Calculated properties

LDA run on Y6AlC2Pb (#123) finished: formation energy from the elements = -0.58 eV/atom
PBE run on ScSn3N4 (Pm-3m) finished: average volume per atom = 13.9 Å^3/atom
LDA run on PbSb2Te4 (R-3m) finished: average volume per atom = 31.6 Å^3/atom
PET-OMat-S (machine-learned potential) run on Li2H2SbCl (#6), at 2.5 GPa finished: average volume per atom = 16.3 Å^3/atom
PBE+D3(BJ)+SOC run on Li5BiO (#216), at 8 GPa (remark: doubtful: the gap is so narrow that the bands may be inverted) finished: hole effective mass mh* harmonically averaged over directions = 0.089 m_e
PET-OMat-S (machine-learned potential) run on InGaAl4Sb6 (#156), -0.8% biaxial strain in the (0001) plane finished: strain energy Es = 1.269 meV/atom, average in-plane normal stress (+ tensile, − compressive) = -0.826 GPa
r2SCAN run on Ta5NbC2N4 (#8) finished: formation energy from the elements = -1.06 eV/atom
r²SCAN+rVV10 run on NbWS3Te (#156), +3% biaxial strain in the (0001) plane finished: N(E) within ~0.2 eV of EF = 0.695 states/eV per atom
PBEsol run on Hf3TiN4 (Pm-3m), +1.2% uniaxial strain along [111] finished: lattice parameter a = 4.443 angstrom, theoretical density = 12.11 g/cm3, average nearest-neighbor distance = 2.221 angstrom, min. Hf–1NN distance = 2.221 angstrom, longest Hf–neighbour distance in the first coordination sphere = 2.221 angstrom, avg. transverse strain εT = -0.367 %
rev-vdW-DF2 run on Zn3CO (#155) finished: average volume per atom = 14.1 Å^3/atom
PBE run on Ta2NbN3 (#26), +1.5% biaxial strain in the (100) plane finished: average volume per atom = 11.8 Å^3/atom
B3LYP run on InGaAlAs3 (#156) finished: computed band gap = 1.31 eV
rev-vdW-DF2 run on Ga2ScB3P6 (#156), on the lattice of Ga2AlB3P6 finished: average nearest-neighbor distance = 2.180 angstrom, ⟨dNN⟩ (Sc site, 6-fold coordination) = 2.641 angstrom
HSE06@PBE run on gamma-InSe (R3m), +2% uniaxial strain along [11-20] finished: computed band gap = 0.66 eV [experimental value: unstrained InSe (γ, R3m): band gap 1.25 eV (single crystal, 298 K, PL peak energy, exfoliated multilayer flake about 20 nm thick, photoluminescence)]
PBE run on TiMoRe2 (#225), -1% biaxial strain in the (110) plane finished: N(E) within ~0.2 eV of EF = 0.397 states/eV per atom, average Fermi velocity = 4.110 10⁵ m/s, strain energy Es = 4.805 meV/atom, average in-plane normal stress (+ tensile, − compressive) = -5.152 GPa
r2SCAN run on KBa2Fe3O6 (#69) finished: net magnetic moment μ = 0.00 μ_B/atom
LDA run on InTe (#12) finished: average volume per atom = 30.1 Å^3/atom [experimental value: InTe (Fm-3m): volume 29.22 Å³/atom (diffraction)]
PBE run on Hf3TiVN5 (#44), +2% uniaxial strain along [010] (remark: doubtful) finished: longest Hf–neighbour distance in the first coordination sphere = 2.256 angstrom, avg. transverse strain εT = -0.380 %
PBEsol run on LiInCl4 (#166) finished: average volume per atom = 22.1 Å^3/atom
r²SCAN+rVV10 run on baddeleyite-type NbNO (#14), +3% biaxial strain in the (001) plane, other dimensions held (remark: doubtful) finished: electron band mass = 1.36 m_e
LDA run on TiSnS2Se2 (#156) (remark: doubtful: it includes the strain energy of another functional's geometry) finished: formation energy from the elements = -0.81 eV/atom
PBEsol run on α-Ti (P63/mmc), +2.4% biaxial strain in the (0001) plane finished: frequency of the lowest Γ-point optical mode (negative values denote imaginary frequencies) = 135.3 cm-1
PBEsol run on Y2GaInN4 (#160) finished: theoretical density = 6.867 g/cm3, average nearest-neighbor distance = 2.306 angstrom, lattice parameter a = 3.324 angstrom, lattice parameter c = 31.72 angstrom, ⟨dNN⟩ (Ga site, 6-fold coordination) = 2.236 angstrom
r2SCAN run on chalcostibite-type CuSbSe2 finished: lattice parameter a = 6.392 angstrom, length of lattice vector b = 3.993 angstrom, lattice parameter c = 15.05 angstrom, theoretical density = 5.936 g/cm3, average nearest-neighbor distance = 2.451 angstrom, min. Cu–1NN distance = 2.396 angstrom
PBE0 run on MgZnW2O8 (#3) finished: computed band gap = 5.29 eV
PBEsol run on PdAg3Sn4 (#10) finished: ⟨dNN⟩ (Pd site, 8-fold coordination) = 2.747 angstrom
SevenNet-l3i5 (machine-learned potential) run on Mn3Co3Sn2 (#99), +2.25% uniaxial strain along [100], other dimensions held (remark: not the ground state) finished: strain energy Es = 1.976 meV/atom, uniaxial normal stress (compression negative) = 2.156 GPa
PBEsol+D3(BJ) run on GaAl2As3 (#156) finished: computed band gap = 1.18 eV
RPBE run on CsLiMoO4 (F-43m) finished: formation energy from the elements = -2.20 eV/atom
PBEsol run on AsAlNSb (#160), on the lattice of InAlNSb finished: average nearest-neighbor distance = 2.179 angstrom, ⟨dNN⟩ (As site, 3-fold coordination) = 2.244 angstrom
r2SCAN run on CsNiCl3 (#194), +2.4% uniaxial strain along [0001] finished: net magnetic moment μ = 0.40 μ_B/atom
PBE+D3(BJ) run on TaNbSSe3 (#156) finished: formation energy from the elements = -0.92 eV/atom